With PET-OMat-S (machine-learned potential), we obtain for As3Ga2In2N (R3m, No. 160) a formation energy from the elements of -0.10 eV atom⁻¹. Calculations on FeNbS4 (Pm, No. 6) with rev-vdW-DF2 yield a mean density of states in a window of roughly ±0.4 eV centred on E_F of 0.492 states/eV per atom. Calculations on Al3As2P (Imm2, No. 44) with r2SCAN (remark: doubtful) yield an electron effective mass m* of 0.32 m₀. With PBEsol, we obtain for phi-AgIn2 (I4/mcm) a mean density of states in a window of roughly ±0.2 eV centred on E_F of 0.425 states/eV per atom. With PBEsol, we obtain for HfZr2O6 (P-3m1) an electron effective mass m* of 0.83 m₀. Calculations on stannite Cu2ZnGeSe4 (I-42m) (+2% biaxial strain in the (001) plane) with LDA yield a mean atomic volume of 21.0 Å³/atom. In the lab, unstrained Cu2ZnGeSe4 (I-42m) shows a volume of 21.73 Å³/atom (diffraction). With PBEsol, we obtain for body-centered tetragonal In a mean density of states in a window of roughly ±0.2 eV centred on E_F of 0.443 states/eV per atom, an average Fermi velocity of 15.25 10⁵ m/s, an elastic constant C11 of 54.81 GPa, an elastic constant C12 of 40.50 GPa, an elastic constant C13 of 44.01 GPa and an elastic constant C33 of 50.41 GPa. In the lab, it shows a C11 of 44.5 GPa (single crystal, 293 K), a C12 of 39.5 GPa (single crystal, 293 K), a C13 of 41.51 GPa (tetragonal, single crystal, 300 K, adiabatic) and a C33 of 45.15 GPa (tetragonal, single crystal, 300 K, adiabatic). With PBE, we obtain for As3Ga4In4P5 (Cm, No. 8) (uniaxial strain ∥ [010]: +0.8%) (remark: doubtful: the gap is so narrow that the bands may be inverted) an electron effective mass m* of 0.03 m₀. Calculations on AgScSe2 (P4/mmm, No. 123) with PET-OMat-S (machine-learned potential) yield a mean atomic volume of 21.5 Å³/atom. Calculations on inverse Heusler Fe2NiSi with PBE yield a mean density of states in a window of roughly ±0.2 eV centred on E_F of 0.883 states/eV per atom, an average Fermi velocity of 2.981 10⁵ m/s, a spin polarisation near the Fermi level of -46.71 % and a maximum spin magnetic moment on a single atom of 2.564 μ_B. With PW91, we obtain for B2 AlFe a longitudinal acoustic velocity (polycrystalline average) of 7.327 km s⁻¹, an aggregate shear-wave velocity V_S of 4.154 km s⁻¹ and an elastic Debye temperature θ_D of 603.0 K. With PBEsol, we obtain for Au2Li (P-3m1, No. 164) (+1.2% (0001) biaxial strain) a lowest zone-center optical phonon frequency (negative if imaginary) of 37.69 cm⁻¹. With SevenNet-l3i5 (machine-learned potential), we obtain for CdNi2Ru (Fm-3m, No. 225) a mean atomic volume of 13.8 Å³/atom. Calculations on BaFe2O8P2 (P-1, No. 2) with PBE yield a mean atomic volume of 12.7 Å³/atom. Calculations on Yb (Im-3m) with LDA yield a mean atomic volume of 33.1 Å³/atom. Measurements on Yb (Fm-3m) find a volume of 41.28 Å³/atom (diffraction). With PBEsol, we obtain for Cr2FH (P-4m2, No. 115) (at 6 GPa) (remark: not the ground state) a net magnetization of 0.93 Bohr magnetons per atom. Calculations on AlAsInN (Pmm2, No. 25) (+1.5% (001) biaxial strain) with PBE yield an average Fermi velocity of 7.298 10⁵ m/s, a total energy per atom referenced to zero strain of 3.003 meV per atom and a mean biaxial stress (tension positive) of 1.780 GPa. Calculations on ordered Hf0.5Zr0.5Se2 (P-4m2, No. 115) with PBE yield a formation energy from the elements of -1.05 eV atom⁻¹. With r2SCAN, we obtain for HgSSnTe (P4/mmm, No. 123) a mean atomic volume of 26.8 Å³/atom. With r2SCAN, we obtain for MgO6Sr2Te (P4/mmm, No. 123) (at 4 GPa) a dilatation ΔV/V of -3.216 %. With rev-vdW-DF2, we obtain for MnPS3 (C2/m, No. 12) ([010]–[100] shear strain: +5.4%) a maximum spin magnetic moment on a single atom of 4.148 μ_B, a total energy per atom referenced to zero strain of 5.947 meV per atom and a σ_shear of 1.786 GPa. In experiments on unstrained MnPS3 (monoclinic layered, antiferromagnetic, C2/m), the ordered moment is 4.43 μB (for Mn, neutron powder diffraction). With PET-OMAD-S (machine-learned potential), we obtain for rock-salt HfC (Fm-3m) (+2% biaxial strain in the (001) plane, other dimensions held) a lowest zone-center optical phonon frequency (negative if imaginary) of 333.3 cm⁻¹. Calculations on Cd3MgS2Se2 (Cm, No. 8) (-2% (001) biaxial strain) with SevenNet-l3i5+D3(BJ) (machine-learned potential) yield a mean atomic volume of 25.8 Å³/atom. Calculations on Co4ScSi2 (P42/mnm, No. 136) with PBE yield a maximum spin magnetic moment on a single atom of 0.250 μ_B.